Computed values

When a (110) slab of HfTiPdCu (P4mm, #99) (4.5 Å thick film) is calculated with DFT-r2SCAN, the work function φ is 4.1 eV.
We ran DFT-HSE06 on a (110) slab of FeBiO4 (I4_1md, #109) (4.8 Å thick film) and found that its highest spin magnetic moment among all atomic sites is 2.511 μB.
We ran DFT-HSE06 on a (11-20) slab of TiIrGe (P-6m2, #187) (4.2 Å thick film) and found that its DOS near EF (about ±0.2 eV) is 0.693 states/eV per atom.
When a thin (10-11)-oriented layer of Mn3Sn2 (approximately 9 Å thick) is calculated with DFT-PBEsol (remark: not the ground state; doubtful), the DOS near EF (about ±0.2 eV) is 0.963 states/eV per atom, the spin polarization around the Fermi energy is 26.97 % and the highest spin magnetic moment among all atomic sites is 2.022 μB.
We ran DFT-PBEsol on a neutral Co vacancy in Ru6CoAg (P4/mmm) (32-atom cell) and found that its DOS near EF (about ±0.4 eV) is 1.421 states/eV per atom.
When a neutral missing W atom (8-fold site) in V4W3Mn (P4/mmm, #123) (supercell size: 32 atoms, reference: pure elements) is calculated with SOGGA11 (remark: doubtful: it includes the strain energy of another functional's geometry), the formation energy E_f is 2.5 eV.
When a (010) slab of CaZrO3 (Cmcm, #63) (15.5 Å thick film) is calculated with DFT-r2SCAN, the computed direct band gap is 2.154 eV.
We ran DFT-PBEsol on the (101) surface of Ti2RuNi2Al5 (P4/mmm) (8.6 Å film) and found that its DOS near EF (about ±0.2 eV) is 0.767 states/eV per atom.
When Nb3W2 (C2/m, #12) is calculated with DFT-r2SCAN, the Nb–neighbour distance averaged over the 8 closest atoms is 2.811 angstrom.
We ran DFT-HSE06 on Pt substituting for Mg in Mg3N2 (Ia-3) (1 in 24) and found that its computed width of the largest electronic gap close to EF is 1.579 eV and its computed highest occupied to lowest unoccupied eigenvalue gap is 1.579 eV. In the lab, undoped Mg3N2 (Ia-3) shows a band gap of 2.8 eV.
We ran HISS on the (101) surface of GdNbO4 (I41/a) (14.2 Å film) (remark: doubtful: the cells may differ in a second way, such as a distortion that only some of them made, so their differences needn't come from the stated change) and found that its computed VBM–CBM gap is 5.9 eV. In experiments on bulk GdNbO4 (monoclinic fergusonite, C2/c), the band gap is 4.93 eV (powder, UV-vis diffuse reflectance).
We ran EAM (force field) on TiFe2Al5 (I4/mmm) and found that its B0 is 85 GPa.